Computed values

We ran r2SCAN+D3(BJ) on W2Ta2Se7Te in Pm, monoclinic and found that its DOS near EF (about ±0.4 eV) is 0.419 states/eV per atom.
We ran MACE-MPA-0 (machine-learned potential) on ZrSc2O in Cmmm, orthorhombic and found that its average volume per atom is 17.5 Å³/atom.
When Br substituting for P in chalcopyrite CdSnP2 in I-42d (1 in 16) is calculated with HISS, the calculated maximum bandgap in the neighbourhood of the Fermi energy is 1.016 eV and the calculated energy gap between occupied and unoccupied states is 1.016 eV. In experiments on CdSnP2 (chalcopyrite, I-42d), the band gap is 1.16 eV (300 K, direct, undoped).
We ran optB88-vdW on the Ni_{Hf} defect in cubic Hf3N4 in I-43d, cubic (1 in 12) (remark: doubtful: it includes the strain energy of another functional's geometry) and found that its substitutional energy is 7.05 eV.
We ran r2SCAN on the (100) surface of Ag8In in I4/mmm (17.3 Å film) and found that its calculated bandgap is 0.00 eV.
We ran HSE06 on the Fe_{Cd} defect in stannite SnCdCu2Te4 (1 in 4) and found that its calculated maximum bandgap in the neighbourhood of the Fermi energy is 0.471 eV, its calculated energy gap between occupied and unoccupied states is 0.471 eV, its net spin magnetization integrated over the cell is 4 μ_B and its largest single-site spin moment (m_max) is 3.565 μ_B.
We ran r2SCAN+D3(BJ) on Hf3Te2 in I4/mmm, tetragonal and found that its cell length a is 3.681 angstrom and its cell length c is 18.19 angstrom. As measured, Hf3Te2 (I4/mmm) has a = 3.684, c = 17.901 Å (cell quoted from ICSD entry 75936).
We ran HSE06 on Ni12W2Re in I4/m, tetragonal and found that its DOS near EF (about ±0.4 eV) is 0.531 states/eV per atom and its enthalpy of mixing ΔH_mix from the I4/m end members ReNi4 and WNi4 is -1.477 meV atom⁻¹.
We ran LDA on SnPtY(10-10) in P-62m, hexagonal (6.4 Å film) (remark: doubtful: it includes the strain energy of another functional's geometry) and found that its surface energy γ is 1.54 J/m2.
We ran rVV10 on a 2D sheet of ReMoS3Se in Cm, monoclinic (1 layer) and found that its formation energy is -0.48 eV atom⁻¹.
When the Br_{O} defect (2-fold site) in β-MoZnO4 (1 in 16) is calculated with HSE06, the cell length a is 4.859 angstrom, the lattice parameter b is 7.976 angstrom, the cell length c is 4.809 angstrom, the mean dopant–nearest-neighbour distance is 2.408 angstrom and the volume change per atom is 40.46 %.
When the Sb_{Se} defect (site 1 of 3) in ordered GeS0.25Se0.75 in P21, monoclinic (1 in 12) is calculated with r2SCAN+rVV10, the cell length a is 7.509 angstrom, the lattice parameter b is 4.484 angstrom, the cell length c is 11.61 angstrom, the average distance from the impurity site to the 3 nearest atoms is 2.711 angstrom and the volume change per atom is 0.398 %.
When AlGaZn2La(010) in Imm2, orthorhombic (10.5 Å film) is calculated with HSE06, the DOS near EF (about ±0.2 eV) is 0.454 states/eV per atom.
We ran PBEsol on Al4PtRh3 in P4/mmm, tetragonal and found that its elastic stiffness coefficient c33 is 249.7 GPa, its elastic stiffness coefficient c44 is 109.4 GPa, its ν_VRH is 0.328, its polycrystalline P-wave velocity is 5.797 km/s, its polycrystalline transverse sound velocity is 2.931 km/s and its θD^el is 411.3 K.
We ran WC on chalcopyrite InAgSe2(110) (8.6 Å film) and found that its calculated bandgap is 1.07 eV. Experimentally, bulk InAgSe2 (I-42d) has a band gap of 1.22 eV (single crystal, 295 K, optical absorption edge).
We ran PBEsol on GaCu3Au3 in P63/m, hexagonal (remark: without LO-TO splitting) and found that its maximum zone-center phonon frequency (no LO-TO splitting) is 194 1/cm.
We ran PBEsol on V5S8 in C2/m, monoclinic (remark: doubtful: the moment doesn't fit the electron count, so bands are partly filled on this k-mesh) and found that its DOS near EF (about ±0.4 eV) is 0.662 states/eV per atom, its electron spin polarization in an energy window around EF is 18.44 % and its largest single-site spin moment (m_max) is 1.361 μ_B. Experiment gives it an ordered moment of 1.5 μB (for V, neutron diffraction).
When the Cu_{Zn} defect (site 5 of 5) in Zn5Mg2S6Se in R3m, rhombohedral (1 in 15) is calculated with PBEsol, the substitutional energy is 1.82 eV.
When La2IrRhAu in Pm is calculated with r2SCAN-L, the average volume per atom is 23.7 Å³/atom.
When the (010) surface of Sr2InReO6 in P21/c (8.6 Å film) is calculated with PBEsol, the surface energy γ is 1.25 J/m2.
We ran r2SCAN on the (11-20) surface of SrMgAg2Ga2 in P-3m1 (9.0 Å film) and found that its average nearest-neighbour interatomic distance is 2.778 angstrom, its film thickness measured between the outermost atomic centers is 6.874 angstrom and its smallest interatomic separation is 2.609 angstrom.
We ran r2SCAN+D3(BJ) on the V_{Sb}⁰ defect (site 2 of 2) in InBiSb2Te6 in P1, triclinic (30-atom cell) and found that its calculated energy gap between occupied and unoccupied states is 0.000 eV.
When a neutral Po vacancy in Rb5AuO2Po in P4/mmm (36-atom cell) is calculated with PBEsol0, the calculated maximum bandgap in the neighbourhood of the Fermi energy is 1.478 eV and the calculated energy gap between occupied and unoccupied states is 0.986 eV.
We ran HSE06 on the V_{Te}⁰ defect (site 5 of 8) in ordered Cd0.375Hg0.625Te in Cm, monoclinic (32-atom cell) and found that its calculated maximum bandgap in the neighbourhood of the Fermi energy is 0.842 eV and its calculated energy gap between occupied and unoccupied states is 0.842 eV.